{"compound": "CdMnTe2", "space_group": "Cm", "method": "DFT-PBE", "maximum local spin moment [μ_B]": 4.660}
{"compound": "In2ScBN4", "space_group": "P3m1", "method": "DFT-r2SCAN", "mass density [g/cm^3]": 5.396, "average nearest-neighbor distance [Å]": 1.919, "unit cell dimension a [Å]": 3.400, "unit cell dimension c [Å]": 10.49, "In-site bond length averaged over the 4 nearest neighbours [Å]": 2.134}
{"compound": "Zr6CoAl2", "space_group": "P-62m", "system": "+4.5% uniaxial strain along [11-20]", "method": "DFT (LDA)", "remark": "doubtful: the k-mesh, or the interpolation on it, may be too coarse", "near-Fermi-level density of states (DOS, window half-width ≈ 0.2 eV) [states/eV per atom]": 1.128}
{"compound": "α-quartz SiO2", "space_group": "P3121", "system": "-1% biaxial strain in the (0001) plane", "method": "non-SCC DFTB (tight binding)", "lowest zone-center optical phonon frequency (negative if imaginary) [1/cm]": 115.8}
{"compound": "orthorhombic germanium(II) sulfide", "system": "biaxially strained by +2.4% in the (100) plane, cell otherwise fixed", "method": "rev-vdW-DF2", "remark": "doubtful", "orientationally averaged effective hole mass (harmonic average) [m_0]": 0.527, "experiment": "unstrained GeS (orthorhombic layered, Pnma): hole mass 2.44 m_e (along c, 77 K, ARPES)"}
{"compound": "ordered Ge0.3Si0.7", "space_group": "Imm2", "system": "+3% (001) biaxial strain", "method": "PET-OMAD-S (machine-learned potential)", "cell volume per atom [Å^3/atom]": 21.3}
{"compound": "ordered Hf0.25Zr0.75O2", "space_group": "Pm", "method": "DFT-PBEsol", "cell volume per atom [Å^3/atom]": 20.9}
{"compound": "Sr2Cs5As3", "space_group": "I4/mmm", "system": "+1.5% (100) biaxial strain", "method": "DFT-PBE", "unit cell dimension c [Å]": 27.07, "mass density [g/cm^3]": 4.006, "average nearest-neighbor distance [Å]": 3.598, "d_min(Cs–first shell) [Å]": 3.758, "first-shell Cs bond distance (max.) [Å]": 4.055, "ε⊥ (normal to the (100) plane) [%]": -1.258}
{"compound": "ordered ScIn0.5Ga0.5O3", "space_group": "Cm", "method": "DFT-PBEsol", "mass density [g/cm^3]": 4.889, "average nearest-neighbor distance [Å]": 1.962, "unit cell dimension a [Å]": 13.00, "b-axis lattice constant [Å]": 3.233, "unit cell dimension c [Å]": 6.149, "β (conventional cell) [degrees]": 103.2}
{"compound": "ordered HfTa0.5Nb0.5C2", "space_group": "Imma", "system": "62% unlike-species pairs, Imma ordering", "method": "DFT-PBEsol", "near-Fermi-level density of states (DOS, window half-width ≈ 0.4 eV) [states/eV per atom]": 0.280, "E − E(P2/m ordering) [meV atom⁻¹]": 11.50}
{"compound": "diarsenic tritelluride (As2Te3)", "system": "2D form, +1.6% in-plane biaxial strain", "method": "PBE+D3", "lowest zone-center optical phonon frequency (negative if imaginary) [1/cm]": 37.35}
{"compound": "Rb2Mg2SbBi", "space_group": "P4mm", "method": "DFT-PBE", "cell volume per atom [Å^3/atom]": 35.9}